rhombohedral perovskite LaAlO3 by PBEsol -> bulk modulus 195 GPa; vs measured: bulk modulus 190 GPa
BiAlCl6 in R-3, #148 by HSE06 -> bulk modulus 25 GPa
HfPdNiAl in F-43m, #216 by r2SCAN -> bulk modulus 171 GPa
Zr2SnSe6 in P-31m, #162 by PET-OMat-S+D3(BJ) (machine-learned potential) -> bulk modulus 37 GPa
C6H28N6S6Si2 in P-1, #2 by r2SCAN -> bulk modulus 17 GPa
Zr2NiGa3 in R-3m by PET-OMat-S (machine-learned potential) -> bulk modulus 121 GPa
NbC in P63/mmc by PBEsol -> bulk modulus 319 GPa; vs measured: NbC (Fm-3m): bulk modulus 300 GPa (room-temperature experiment of Brown et al. 1966)
ordered Sr0.8Ba0.2O in I4/m, #87 by r2SCAN -> bulk modulus 89 GPa
Ca2ZrPbO6 in P21/c, #14 by SevenNet-0 (machine-learned potential) -> bulk modulus 125 GPa
CdGa2O4 in R3m, #160 by PBEsol -> bulk modulus 168 GPa
zinc-blende CuI by PET-MAD-S 1.6 (machine-learned potential) -> bulk modulus 46 GPa; vs measured: bulk modulus 35.5 GPa
Be3ZnS3Te in Pm by MACE-MPA-0 (machine-learned potential) -> bulk modulus 61 GPa